DFT results

Calculations on a freestanding sheet of Hf₂ZrS₂Se₄ (+2.25% uniaxial strain in its plane, at right angles to a shortest lattice vector) with r2SCAN yield a lattice constant a of 6.455 Å, a lattice constant b of 11.49 Å, a mean distance to the nearest neighbour of 2.607 Å, a height between the outermost atoms of 3.124 Å, a shortest distance from S to its first shell of neighbours of 2.541 Å and a longest distance from S to its first shell of neighbours of 2.584 Å.

Calculations on KLaHfNbO₆ (F-43m, No. 216) (at 2.5 GPa) with PBEsol (remark: doubtful) yield a lattice constant a of 8.065 Å and a mean distance from the Hf site to its 6 nearest neighbours of 2.051 Å.

Calculations on 1T-HfS₂ (P-3m1, No. 164) (-1% biaxial strain in the (0001) plane) with PBE+D3(BJ) yield a lattice constant a of 3.569 Å, a lattice constant c of 5.768 Å, a density of 6.331 g/cm³, a mean distance to the nearest neighbour of 2.534 Å, a shortest distance from Hf to its first shell of neighbours of 2.534 Å and a longest distance from Hf to its first shell of neighbours of 2.534 Å. Measurements on unstrained HfS2 (CdI2 type, P-3m1) find a = 3.635 Å. Measurements on unstrained HfS2 (hexagonal, P-3m1) find a density of 6.03 g/cm³ (theoretical density).

Calculations on TaW₂CN₂ (Amm2, No. 38) with PBE yield a lattice constant a of 2.858 Å, a lattice constant b of 8.783 Å, a lattice constant c of 5.076 Å, a density of 15.34 g/cm³ and a mean distance to the nearest neighbour of 2.207 Å.

Calculations on InGa3N3As (P3m1) with PBEsol yield a lattice constant a of 3.439 Å, a lattice constant c of 11.62 Å, a density of 6.150 g/cm³, a mean distance to the nearest neighbour of 2.037 Å, a shortest distance from As to its first shell of neighbours of 2.335 Å and a longest distance from As to its first shell of neighbours of 2.492 Å.

Calculations on chalcopyrite AgInSe₂ (I-42d, No. 122) with PBEsol yield a lattice constant a of 6.062 Å, a lattice constant c of 11.88 Å, a density of 5.791 g/cm³, a mean distance to the nearest neighbour of 2.607 Å, a shortest distance from Ag to its first shell of neighbours of 2.606 Å and a longest distance from Ag to its first shell of neighbours of 2.606 Å. In experiments on it, a = 6.102, c = 11.69 Å (chalcopyrite, 298 K) and the density is 5.82 g/cm³ (chalcopyrite, 298 K).

Calculations on PbSrHfZrO₆ (F-43m, No. 216) with PBEsol yield a lattice constant a of 8.249 Å, a density of 7.816 g/cm³ and a mean distance to the nearest neighbour of 2.232 Å.

Calculations on platinum nickel silicide (PtNi₃Si₄) (Pmc2₁, No. 26) with PBE yield a lattice constant a of 3.409 Å, a lattice constant b of 11.53 Å, a lattice constant c of 5.306 Å, a density of 7.697 g/cm³, a mean distance to the nearest neighbour of 2.319 Å and a shortest distance from Pt to its first shell of neighbours of 2.386 Å.

With rev-vdW-DF2, we obtain for AlB5As6 (Pm) (+2% biaxial strain in the (100) plane) a lattice constant a of 6.066 Å, a lattice constant b of 3.561 Å, a lattice constant c of 8.807 Å, a density of 4.631 g/cm³, a mean distance to the nearest neighbour of 2.132 Å and a shortest distance from As to its first shell of neighbours of 2.062 Å.

With PBE+U, we obtain for manganese lead oxide (Mn₃Pb₂O₉) (Cc, No. 9) a lattice constant a of 7.728 Å, a lattice constant b of 16.51 Å, a lattice constant c of 7.121 Å and a β of the conventional cell of 122.1 °.

With PBEsol, we obtain for ordered Cd₀.₅Zn₀.₅O (R3m, No. 160) (+1% biaxial strain in the (0001) plane) a lattice constant a of 3.388 Å, a lattice constant c of 16.81 Å, a density of 6.254 g/cm³, a mean distance to the nearest neighbour of 2.018 Å, a shortest distance from Cd to its first shell of neighbours of 2.156 Å and a longest distance from Cd to its first shell of neighbours of 2.187 Å.

With r2SCAN, we obtain for B2 RuAl (Pm-3m) (at 2 GPa) a lattice constant a of 2.974 Å, a density of 8.083 g/cm³, a mean distance to the nearest neighbour of 2.576 Å, a shortest distance from Al to its first shell of neighbours of 2.576 Å, a longest distance from Al to its first shell of neighbours of 2.576 Å and a change in volume of -0.879 %. Experiment gives RuAl (Pm-3m) at ambient pressure a = 2.992 Å (quoted from Fleischer et al.). Experiment gives RuAl (B2, Pm-3m) at ambient pressure a density of 7.95 g/cm³.

Calculations on CSi₉ (Cm, No. 8) (-1.2% uniaxial strain along [001]) with r2SCAN yield a lattice constant a of 12.22 Å, a lattice constant b of 3.693 Å, a lattice constant c of 8.961 Å, a density of 2.490 g/cm³, a mean distance to the nearest neighbour of 2.173 Å and a shortest distance from Si to its first shell of neighbours of 1.914 Å.

With r2SCAN, we obtain for Ca₂OF₂ (Cmmm, No. 65) (at 3 GPa) a lattice constant a of 3.563 Å, a lattice constant b of 12.86 Å, a lattice constant c of 2.993 Å, a density of 3.249 g/cm³, a mean distance to the nearest neighbour of 2.286 Å and a shortest distance from Ca to its first shell of neighbours of 2.192 Å.

With PBEsol, we obtain for TlBiS2 (R-3m) a lattice constant a of 4.085 Å, a lattice constant c of 21.70 Å, a density of 7.583 g/cm³ and a mean distance to the nearest neighbour of 2.904 Å. Experiment gives it a = 4.104, c = 21.872 Å (295 K, diffraction).

With PBEsol, we obtain for Pb₅C₄Ge (R3m, No. 160) a lattice constant a of 3.824 Å, a lattice constant c of 49.09 Å, a density of 9.266 g/cm³, a mean distance to the nearest neighbour of 2.332 Å, a shortest distance from Pb to its first shell of neighbours of 2.261 Å and a longest distance from Pb to its first shell of neighbours of 2.335 Å.

Calculations on rhombohedral perovskite LaAlO₃ with PBE yield a lattice constant a of 5.411 Å, a lattice constant c of 13.19 Å, a density of 6.373 g/cm³, a mean distance to the nearest neighbour of 2.036 Å, a shortest distance from O to its first shell of neighbours of 1.922 Å and a longest distance from O to its first shell of neighbours of 1.922 Å. Experiment gives LaAlO3 (R-3c) a = 3.78 Å (perovskite) and a density of 6.51 g/cm³ (rhombohedral perovskite).

Calculations on lutetium bismuth aluminum oxide (LuBiAl₂O₆) (R3, No. 146) (-2.4% biaxial strain in the (0001) plane) with PBE yield a lattice constant a of 5.213 Å, a lattice constant c of 13.40 Å, a density of 8.433 g/cm³, a mean distance to the nearest neighbour of 1.959 Å, a shortest distance from Al to its first shell of neighbours of 1.864 Å and a longest distance from Al to its first shell of neighbours of 1.955 Å.

Calculations on Pb5Se3Te2 (C2/m) with PBEsol yield a lattice constant a of 14.63 Å, a lattice constant b of 4.413 Å, a lattice constant c of 10.79 Å, a density of 8.369 g/cm³, a mean distance to the nearest neighbour of 3.081 Å and a β of the conventional cell of 119.5 °.

Calculations on tantalum tungsten molybdenum silicide (TaWMo₂Si₈) (Pmmm, No. 47) (-0.75% biaxial strain in the (100) plane) with r2SCAN yield a lattice constant a of 3.234 Å, a lattice constant b of 6.406 Å, a lattice constant c of 7.844 Å, a density of 7.986 g/cm³, a mean distance to the nearest neighbour of 2.597 Å and a shortest distance from Si to its first shell of neighbours of 2.558 Å.

With PBEsol, we obtain for intermetallic VNiCu (Imm2, No. 44) (-3% uniaxial strain along [001]) a lattice constant a of 2.492 Å, a lattice constant b of 3.702 Å, a lattice constant c of 7.293 Å, a density of 8.548 g/cm³, a mean distance to the nearest neighbour of 2.417 Å and a shortest distance from Ni to its first shell of neighbours of 2.418 Å.

Calculations on MnP-type PdSi (Pnma) (-0.75% biaxial strain in the (001) plane) with PBE yield a lattice constant a of 5.575 Å, a lattice constant b of 3.434 Å, a lattice constant c of 6.244 Å, a density of 7.474 g/cm³, a mean distance to the nearest neighbour of 2.452 Å and a shortest distance from Si to its first shell of neighbours of 2.452 Å. Measurements on PdSi (Pnma) find a = 5.617, b = 3.391, c = 6.153 Å (diffraction, on the paper's own axes). Measurements on unstrained PdSi (Pnma) find a density of 7.69 g/cm³.

With r2SCAN, we obtain for indium gallium aluminum nitride (In₅GaAl₂N₈) (Cm, No. 8) (-2.4% biaxial strain in the (001) plane) a lattice constant a of 22.11 Å, a lattice constant b of 3.291 Å, a lattice constant c of 5.999 Å, a density of 6.346 g/cm³, a mean distance to the nearest neighbour of 1.984 Å and a shortest distance from In to its first shell of neighbours of 2.084 Å.

With r2SCAN, we obtain for intermetallic AuAg₉In₂ (Cmmm, No. 65) (at 12 GPa) a lattice constant a of 5.664 Å, a lattice constant b of 17.13 Å, a lattice constant c of 4.071 Å, a density of 11.75 g/cm³, a mean distance to the nearest neighbour of 2.825 Å and a shortest distance from In to its first shell of neighbours of 2.831 Å.

Calculations on AgSbCl₄ (C2/m, No. 12) with PBE+D3(BJ) yield a lattice constant a of 11.83 Å, a lattice constant b of 3.943 Å, a lattice constant c of 6.990 Å, a density of 3.834 g/cm³, a mean distance to the nearest neighbour of 2.672 Å and a β of the conventional cell of 99.36 °.

With rev-vdW-DF2, we obtain for Pb₅Ge₃O₈ (Cm, No. 8) a lattice constant a of 4.991 Å, a lattice constant b of 4.877 Å, a lattice constant c of 23.32 Å, a density of 8.085 g/cm³, a mean distance to the nearest neighbour of 2.109 Å and a β of the conventional cell of 90.95 °.

Calculations on ordered W₀.₅Mo₀.₅N (P3m1, No. 156) (+1.5% biaxial strain in the (0001) plane) with LDA yield a lattice constant a of 2.867 Å, a lattice constant c of 11.25 Å, a density of 12.77 g/cm³, a mean distance to the nearest neighbour of 2.149 Å, a shortest distance from N to its first shell of neighbours of 2.126 Å and a longest distance from N to its first shell of neighbours of 2.227 Å.

With PBEsol, we obtain for copper cobalt aluminum oxide (CuCo₂AlO₄) (C2/m, No. 12) (+1.5% biaxial strain in the (001) plane) a lattice constant a of 11.68 Å, a lattice constant b of 2.880 Å, a lattice constant c of 4.825 Å, a density of 5.647 g/cm³, a mean distance to the nearest neighbour of 1.889 Å and a shortest distance from Al to its first shell of neighbours of 1.884 Å.

Calculations on a freestanding sheet of Bi₂Se₂Te with LDA yield a lattice constant a of 4.169 Å, a mean distance to the nearest neighbour of 2.910 Å and a height between the outermost atoms of 7.216 Å.

With PBEsol, we obtain for ZrPCl (P-4m2, No. 115) a lattice constant a of 4.436 Å, a lattice constant c of 6.348 Å, a density of 4.191 g/cm³, a mean distance to the nearest neighbour of 2.610 Å, a shortest distance from Cl to its first shell of neighbours of 2.594 Å and a longest distance from Cl to its first shell of neighbours of 3.233 Å.

With PBEsol, we obtain for barium titanium tin oxide (Ba₂TiSnO₆) (Fm-3m, No. 225) (at 8 GPa) a lattice constant a of 7.986 Å, a density of 7.005 g/cm³ and a mean distance to the nearest neighbour of 2.134 Å.

With PBEsol, we obtain for palladium ruthenium platinum silicide (Pd₃Ru₂PtSi₃) (Amm2, No. 38) a lattice constant a of 3.684 Å, a lattice constant b of 10.73 Å, a lattice constant c of 6.344 Å, a density of 10.61 g/cm³ and a mean distance to the nearest neighbour of 2.408 Å.